We ran DFT-r2SCAN on ordered Sn0.25Ge0.25Si0.5O2 in P3 and found that its lattice parameter a is 5.192 Å, its length of lattice vector c is 9.152 Å, its ρ is 2.918 g/cm³ and its mean nearest-neighbor separation is 1.648 Å. When GeHfO3 in I4/m (pressure: 0.5 GPa) is calculated with DFT-PBE, the lattice parameter a is 12.98 Å, the length of lattice vector c is 3.885 Å, the ρ is 6.074 g/cm³, the mean nearest-neighbor separation is 1.925 Å and the average Hf-site bond length (5 nearest neighbors) is 2.062 Å. When MgCuVO4 in Cmcm is calculated with PBE+U, the lattice parameter a is 5.795 Å, the unit-cell parameter b is 8.768 Å and the length of lattice vector c is 6.304 Å. As measured, it has a = 5.693, b = 8.706, c = 6.279 Å (single crystal, single-crystal X-ray diffraction, on the paper's own axes). When MgZn2O3 in R3 (pressure: 5 GPa) is calculated with DFT-PBEsol, the lattice parameter a is 5.575 Å, the length of lattice vector c is 15.33 Å, the ρ is 4.904 g/cm³ and the mean nearest-neighbor separation is 1.948 Å. When PdNiSn2 in Pmc21 (+1.5% uniaxial strain along [010]) is calculated with DFT-PBEsol, the lattice parameter a is 3.827 Å, the unit-cell parameter b is 6.313 Å, the length of lattice vector c is 5.889 Å, the ρ is 9.396 g/cm³, the mean nearest-neighbor separation is 2.573 Å and the smallest first-neighbour distance of tin is 2.543 Å. When Cs6Mn2O5 in P42/mnm is calculated with PBE+U, the lattice parameter a is 7.392 Å and the length of lattice vector c is 13.19 Å. We ran DFT-PBEsol on Nb3CrN4 in Imm2 (at 3 GPa) and found that its lattice parameter a is 2.880 Å, its unit-cell parameter b is 11.13 Å, its length of lattice vector c is 4.958 Å, its ρ is 8.085 g/cm³, its mean nearest-neighbor separation is 2.132 Å and its smallest first-neighbour distance of niobium is 2.135 Å. When CrAl3O6 in R3 (pressure: 3 GPa) is calculated with DFT-PBE, the lattice parameter a is 4.853 Å, the length of lattice vector c is 13.21 Å, the ρ is 4.234 g/cm³, the mean nearest-neighbor separation is 1.881 Å, the smallest first-neighbour distance of chromium is 1.968 Å and the distance from chromium to the furthest atom in its first coordination sphere is 2.017 Å.